Calculated properties

Task: estimate the HSE06@PBE result for Se substituting for S (site 2 of 6) in trigonal HgZnS2 (P3m1) (1 in every 18 substituted).
Answer: calculated largest energy gap near the Fermi level 0.968 eV and calculated occupied-unoccupied gap 0.968 eV

Task: estimate the HSE result for a neutral Cs interstitial in hexagonal CsMgCl3 (P63/mmc) (30-atom cell).
Answer: calculated largest energy gap near the Fermi level 4.642 eV, calculated occupied-unoccupied gap 1.084 eV, M_tot per cell 1 Bohr magnetons and maximum local spin moment 0.132 Bohr magnetons
Experiment gives undoped CsMgCl3 (P63/mmc) a band gap of 8.5 eV.

Task: estimate the AM05 result for orthorhombic Pb4S3Se (Pmmm).
Answer: calculated largest energy gap near the Fermi level 0.344 eV and calculated occupied-unoccupied gap 0.344 eV

Task: estimate the GGA-PBEsol result for Sn substituting for Ga in trigonal Ga3Al3As3SbP2 (P31m) (1 in every 9 substituted).
Answer: calculated largest energy gap near the Fermi level 0.893 eV and calculated occupied-unoccupied gap 0.000 eV

Task: estimate the HSE06@PBE result for rhombohedral Ba2LaTaO6 (R-3).
Answer: calculated largest energy gap near the Fermi level 5.364 eV and calculated occupied-unoccupied gap 5.364 eV

Q: What does HSE06@PBE give for C substituting for N (site 2 of 2) in wurtzite-derived magnesium germanium nitride (with 6.25% carbon)?
A: The calculated largest energy gap near the Fermi level is 1.952 eV, the calculated occupied-unoccupied gap is 1.939 eV, the M_tot per cell is 1 Bohr magnetons and the maximum local spin moment is 0.220 Bohr magnetons.
Measurements on MgGeN2 (Pna21) find a band gap of 4.28 eV (film, optical transmittance).

Q: What does PBE0 give for trigonal SnSi4C5 (P3m1)?
A: The calculated largest energy gap near the Fermi level is 2.514 eV and the calculated occupied-unoccupied gap is 2.514 eV.

Task: estimate the HSE06@PBE result for a neutral O self-interstitial in hexagonal CsYO2 (P63/mmc) (supercell size: 32 atoms).
Answer: calculated largest energy gap near the Fermi level 4.494 eV and calculated occupied-unoccupied gap 4.494 eV